* ordered MgPb2S1.5Se1.5 (P1, triclinic): DFT-r2SCAN a 4.106 Å, b lattice parameter 7.077 Å, unit-cell parameter c 11.09 Å
* MnS2O6F2 (P-3, trigonal), sheet, 2 ML: r²SCAN+D3(BJ) cleaving energy 0.2 J m⁻²
* PdPtZrMg (110) (F-43m, cubic), 6.9 Å thin film: DFT-PBEsol surface energy 1.5 J m⁻²
* AlCuTe2, neutral copper vacancy (V_Cu) in a sheet, 36-atom host supercell: DFT-r2SCAN (remark: doubtful) WF 4.9 eV
* huanzalaite (WMgO4), substitutional scandium impurity at the tungsten site (Sc_W), 1 out of 4: DFT-HSE06 calculated maximum gap around the Fermi energy 2.226 eV, calculated electronic gap between occupied and empty levels 1.371 eV, total spin moment m_s of the cell 3 μB, max. atomic spin moment m_s 0.719 μB [experiment: WMgO4 (P2/c): optical gap 4.17 eV (at an unstated temperature, by ultraviolet–visible spectroscopy, on a sample made by solid-state reaction)]
* CoNi2, (0001) film, about 12 Å thick ({111} on the underlying cubic axes), with Cu for the outermost Ni: DFT-PBEsol magnetic moment per atom 0.7 μB/atom
* In5Ga3P4As4 (P3m1), Al substituting for In (site 3 of 5), 1 in 15: DFT-HSE06 (remark: doubtful: it includes the strain energy of another functional's geometry) substitution energy E_sub -0.7 eV
* Cs2InCrBr6 (Fm-3m): DFT (LDA) (remark: not the ground state) max. atomic spin moment m_s 3.278 μB
* InAlSe2 (C2/c): DFT-PBEsol (remark: without LO-TO splitting) maximum zone-center phonon frequency (no LO-TO splitting) 404 cm^-1
* ordered Zn2Sn0.5Ge0.5O4 (I-4m2, tetragonal), substitutional cadmium impurity at the zinc site (Cd_Zn), 1 out of 8: r²SCAN0 calculated maximum gap around the Fermi energy 3.627 eV, calculated electronic gap between occupied and empty levels 3.627 eV
* half-Heusler HfIrAs (F-43m): DFT-r2SCAN polycrystalline P-wave velocity 4.501 km s⁻¹, polycrystalline transverse sound velocity 2.237 km s⁻¹, θ_D from elastic constants 281.0 K
* Mg4ZrTi3O12 (P-1): DFT-PBEsol formation energy from the elements -3.0 eV atom⁻¹
* IrFeLaSi2 (100) (I-4m2, tetragonal), 12.2 Å thin film: BLYP (remark: doubtful: it includes the strain energy of another functional's geometry) surface energy 1.3 J m⁻²
* WV6Si (Pm-3, cubic), neutral vanadium vacancy (Vac_V), supercell size: 32 atoms, reference: pure elements: DFT-r2SCAN energy of formation 3.1 eV
* Mo3NbSe4Te4 (P3m1, trigonal), substitutional iodine impurity at the tellurium site (I_Te) (site 2 of 4), x_I = 25%: DFT-HSE06 (remark: doubtful: the average over energy may be far from the value at the Fermi level itself, and can even change the other way) density of electronic states g(E) within roughly 0.4 eV on either side of the Fermi level 0.106 states/eV per atom
* β-ZnP2 (P21/c), Pd substituting for P (site 4 of 4), 6.25% Pd: AM05 (remark: doubtful) total spin moment m_s of the cell 0.035 μB, max. atomic spin moment m_s 0.005 μB
* YbPtGe (Pnma), (010) surface, 6.5 Å film: DFT-HSE06 (remark: doubtful: it includes the strain energy of another functional's geometry) surface energy 1.2 J m⁻²
* ordered Zr0.5Ti1.5N (010) (Amm2, orthorhombic), 6.9 Å thin film: r²SCAN+SOC surface energy 2.3 J m⁻²
* Mg4PdAg2 (R-3m): DFT-HSE06 density of electronic states g(E) within roughly 0.4 eV on either side of the Fermi level 0.289 states/eV per atom
* AlLa2Si (Pmc2_1, orthorhombic): HISS+SOC calculated VBM–CBM gap 0.0 eV
* LiKS (11-20) (P6_3/mmc, hexagonal), 4.2 Å thin film: r²SCAN+D3(BJ)-ATM electron affinity χ 1.2 eV
* Ni6Pt5PdFe2Mn2 (Fmm2, orthorhombic): SOGGA11 density of electronic states g(E) within roughly 0.4 eV on either side of the Fermi level 0.883 states/eV per atom, spin polarisation in the vicinity of the Fermi level -13.34 %, max. atomic spin moment m_s 3.441 μB
* Zn8Ni4Y (C2/m, monoclinic), substitutional cobalt impurity at the nickel site (Co_Ni), 1 out of 8: r²SCAN+rVV10 substitution energy E_sub 0.8 eV
* Fe6YSi6 (P6/mmm, hexagonal): PET-OMat-S (machine-learned potential) frequency of the lowest Γ-point optical mode (negative values denote imaginary frequencies) 134.8 cm^-1
* pyrochlore iridate Ir2Y2O7, substitutional sulfur impurity at the oxygen site (S_O) (next to 2 Ir), 1 out of 28: DFT-r2SCAN substitution energy E_sub 3.1 eV
* NiIrScY (F-43m, cubic), neutral nickel-on-iridium antisite (Ni_Ir), supercell size: 32 atoms, reference: pure elements: DFT-r2SCAN energy of formation 1.4 eV
* Au2Pd25Nb9 (Cm, monoclinic), small pair separation: DFT-PBEsol density of electronic states g(E) within roughly 0.4 eV on either side of the Fermi level 0.512 states/eV per atom
* ordered Hf0.5Ti0.5MoN (Imma, orthorhombic): DFT-PBEsol polycrystalline P-wave velocity 6.806 km s⁻¹, polycrystalline transverse sound velocity 3.837 km s⁻¹, θ_D from elastic constants 550.5 K
* Al6TiSc (P4/mmm, tetragonal): DFT-HSE06 density of electronic states g(E) within roughly 0.4 eV on either side of the Fermi level 0.326 states/eV per atom
* ZrHf3Y3LaO14 (R-3m, rhombohedral): DFT-HSE06 (remark: doubtful: it includes the strain energy of another functional's geometry) formation energy referenced to the R-3m phases of LaY3Hf4O14 and LaY3Zr4O14 0.626 meV atom⁻¹
* Ti4GeC2Bi (P-6m2, hexagonal), neutral bismuth-on-titanium antisite (Bi_Ti) (site 2 of 2), 32-atom host supercell: DFT-HSE06 density of electronic states g(E) within roughly 0.4 eV on either side of the Fermi level 0.459 states/eV per atom
* In2AlN3 (R3), neutral Al vacancy (site 2 of 2), 24-atom cell: HLE16 total spin moment m_s of the cell 3.005 μB, max. atomic spin moment m_s 0.701 μB